TlPb2SbO4 (Pmn21) | HSE06 | calculated band gap 2.92 eV
GeNbSbO5 (P21/c) | r2SCAN+rVV10 | calculated band gap 2.20 eV
Ba3In4O9 (R32) | HSE06 | calculated band gap 3.08 eV
Sr3Au2O4 (P-1) | r²SCAN | calculated band gap 2.16 eV
FeO(OH) (Cm) | r2SCAN+U+rVV10 | calculated band gap 2.34 eV
VO(PO4) (Cc) | r²SCAN | calculated band gap 2.83 eV
CoBr2 (P-3m1) | r2SCAN+rVV10 | calculated band gap 1.48 eV; vs experiment: CoBr2 (P-3m1): band gap = 3.0 eV (film, 1 layer, scanning tunnelling spectroscopy)
Cr(BF4)2 (P42/m) | r2SCAN+U+rVV10 | calculated band gap 3.40 eV